{"compound": "RhCo3O6", "space_group": "Pc, no. 7", "method": "PBE+U", "largest local magnetic moment (spin contribution) [μB]": 2.430}
{"compound": "orthorhombic PtSi", "space_group": "Pnma, no. 62", "method": "DFT-PBE", "volume per atom [Å^3/atom]": 15.4, "experiment": "volume = 14.95 Å³/atom (diffraction)"}
{"compound": "Ga2AsBi", "space_group": "P-4m2", "method": "DFT-PBEsol", "ρ [g/cm^3]": 6.483, "mean nearest-neighbour distance [Å]": 2.563, "lattice parameter a [Å]": 4.242, "unit-cell edge length c [Å]": 6.027, "shortest Bi–X distance (X any atom) [Å]": 2.687}
{"compound": "SnSiO4", "space_group": "Cmmm, no. 65", "system": "(010) in-plane biaxial strain of +2.4%", "method": "DFT-PBE", "min. optical phonon freq. at Γ (imag. as negative) [cm^-1]": 170.1}
{"compound": "Na6Se2O8FCl", "space_group": "Fm-3m, no. 225", "system": "constrained to the Na6S2O8FCl lattice", "method": "MS2", "remark": "doubtful", "mh* (harmonic average over directions) [m0]": 5.001}
{"compound": "Fe4Co3Pt", "space_group": "P4/mmm, no. 123", "method": "EAM (force field)", "remark": "doubtful: it relaxed to a cell whose proportions differ from the given one's by over 8%", "volume per atom [Å^3/atom]": 11.5}
{"compound": "Sn2Si2CGe3", "space_group": "R3m, no. 160", "system": "under 2 GPa pressure", "method": "DFT-PBEsol", "N(E) within ~0.2 eV of EF [states/eV per atom]": 0.255}
{"compound": "AuSn2Sb2", "space_group": "C2/c", "method": "PET-OMat-S (machine-learned potential)", "formation energy per atom [eV atom⁻¹]": -0.02}
{"compound": "CoAl", "space_group": "P213", "method": "EAM (force field)", "volume per atom [Å^3/atom]": 11.0}
{"compound": "SnGe3SSe3", "space_group": "Pm, no. 6", "method": "DFT (LDA)", "remark": "without LO-TO splitting", "top zone-centre optical mode [cm^-1]": 293}
{"compound": "NbWS4", "system": "sheet, +2.4% biaxial strain in its plane", "method": "DFT-r2SCAN", "mean nearest-neighbour distance [Å]": 2.439, "thickness t measured between outermost atomic centres [Å]": 3.066, "smallest first-neighbour distance of tungsten [Å]": 2.424, "longest W–neighbour distance in the first coordination sphere [Å]": 2.443}
{"compound": "Co4SiGe3", "space_group": "Pm, no. 6", "method": "PET-OMat-S (machine-learned potential)", "volume per atom [Å^3/atom]": 12.9}
{"compound": "MgZnO2", "space_group": "P3m1, no. 156", "system": "(0001) in-plane biaxial strain of +3%", "method": "CHGNet 0.3.0 (machine-learned potential)", "E_strained − E_unstrained [meV atom⁻¹]": 9.171, "average in-plane stress (σxx + σyy)/2 (tensile > 0) [GPa]": 4.194}
{"compound": "ilmenite-type NaNbO3", "space_group": "R-3, no. 148", "method": "DFT-PBE", "lattice parameter a [Å]": 5.382, "unit-cell edge length c [Å]": 15.86, "ρ [g/cm^3]": 4.103, "mean nearest-neighbour distance [Å]": 1.997, "shortest Nb–X distance (X any atom) [Å]": 1.899, "experiment": "a = 5.335, c = 15.611 Å (powder, Powder X-ray Rietveld refinement); NaNbO3 (natroniobite): density = 4.4 g/cm³ (natural mineral)"}
{"compound": "BiScO3", "space_group": "P3m1, no. 156", "method": "DFT-PBEsol", "remark": "doubtful", "unit-cell edge length c [Å]": 5.966}
{"compound": "CdGa2S4", "space_group": "Fd-3m", "system": "-1.2% uniaxial strain along [001]", "method": "HSE06@PBE", "computed min. direct gap [eV]": 2.569, "experiment": "unstrained CdGa2S4 (thiogallate, I-4): smallest direct gap = 3.25 eV (300 K, forbidden transition, optical)"}
{"compound": "Nb2CN", "space_group": "P4/mmm, no. 123", "system": "+1.5% uniaxial strain parallel to [100]", "method": "DFT-r2SCAN", "volume per atom [Å^3/atom]": 11.1}
{"compound": "Ca3MnRhO6", "space_group": "C2/c, no. 15", "method": "PBE+U", "formation energy per atom [eV atom⁻¹]": -2.56}
{"compound": "α-Si3N4", "space_group": "P31c", "system": "-2.4% biaxial strain in the (0001) plane", "method": "SevenNet-0+D3(BJ) (machine-learned potential)", "volume per atom [Å^3/atom]": 10.2, "experiment": "unstrained Si3N4 (P31c): volume = 10.49 Å³/atom (diffraction)"}
{"compound": "AlMoN2", "space_group": "P63/mmc, no. 194", "method": "DFT-PBE", "computed band gap [eV]": 0.00}
{"compound": "PrRu3C2", "space_group": "P6/mmm", "method": "LAK", "remark": "doubtful", "N(E) within ~0.2 eV of EF [states/eV per atom]": 0.781}
{"compound": "LaYGeI2", "system": "2D slab, in-plane εxx = εyy = -0.75%", "method": "HSE06@PBE", "computed band gap [eV]": 0.68}
{"compound": "Li7Pb2", "space_group": "Cmmm", "system": "+1.5% uniaxial strain along [100], other dimensions held", "method": "DFT-r2SCAN", "N(E) within ~0.4 eV of EF [states/eV per atom]": 0.180}
{"compound": "calcite-type FeCO3", "system": "(0001) in-plane biaxial strain of +1.6%", "method": "LAK", "computed band gap [eV]": 0.00}
{"compound": "B2 RuAl", "system": "(001) in-plane biaxial strain of -2.4%", "method": "DFT-PBEsol", "N(E) within ~0.2 eV of EF [states/eV per atom]": 0.736, "average vF [10⁵ m/s]": 5.832, "E_strained − E_unstrained [meV atom⁻¹]": 17.75, "average in-plane stress (σxx + σyy)/2 (tensile > 0) [GPa]": -9.016}
{"compound": "Ca2TiVO6", "space_group": "P4/mmm, no. 123", "method": "DFT-r2SCAN", "remark": "doubtful", "total magnetic moment per atom [μB/atom]": 0.10}
{"compound": "L12 Ni3Fe", "space_group": "Pm-3m, no. 221", "system": "(001) in-plane biaxial strain of -1%", "method": "DFT-PBE", "N(E) within ~0.2 eV of EF [states/eV per atom]": 0.731, "spin polarization near the Fermi level [%]": -58.37, "largest local magnetic moment (spin contribution) [μB]": 2.925, "E_strained − E_unstrained [meV atom⁻¹]": 1.988, "average in-plane stress (σxx + σyy)/2 (tensile > 0) [GPa]": -2.680, "experiment": "unstrained Ni3Fe (Cu3Au type, Pm-3m): ordered moment = 2.97 μB (for Fe, ordered, neutron diffraction)"}
{"compound": "K2Ti4Mn2O13", "space_group": "C2/m, no. 12", "method": "PBE+U", "formation energy per atom [eV atom⁻¹]": -2.85}
{"compound": "LiO4I", "space_group": "I41/a", "method": "DFT-PBE", "remark": "doubtful", "mean nearest-neighbour distance [Å]": 1.843, "unit-cell edge length c [Å]": 16.16}
{"compound": "Mn", "space_group": "Im-3m, no. 229", "method": "WC", "remark": "not the ground state", "total magnetic moment per atom [μB/atom]": 0.78}
{"compound": "In2Ga5As2Sb5", "space_group": "Cm, no. 8", "system": "(100) in-plane biaxial strain of +1%", "method": "DFT-PBEsol", "lattice parameter a [Å]": 18.62, "unit-cell edge length b [Å]": 4.360, "unit-cell edge length c [Å]": 10.68, "ρ [g/cm^3]": 5.516, "mean nearest-neighbour distance [Å]": 2.592, "smallest first-neighbour distance of gallium [Å]": 2.484}
{"compound": "wurtzite AlAs", "space_group": "P63mc, no. 186", "method": "GFN1-xTB (tight binding)", "shear modulus (VRH average) [GPa]": 27.42, "Young's modulus E in the Hill approximation [GPa]": 72.36, "relative energy vs. the Pa-3 polymorph [meV atom⁻¹]": -17.77, "Poisson's ratio (Hill)": 0.320, "empirical-model Hv [GPa]": 4.140, "polycrystalline longitudinal elastic wave velocity vl [km/s]": 5.150, "experiment": "AlAs (F-43m): shear modulus = 44 GPa, Young's modulus = 116 GPa, longitudinal speed of sound = 5.7 km/s (approximate, derived from GaAs/AlAs superlattice line frequencies with elastic model, along growth axis, Raman folded acoustic phonons); AlAs (sphalerite, F-43m): microindentation hardness = 5 GPa (50 g load); AlAs (zincblende, F-43m): Poisson's ratio = 0.3"}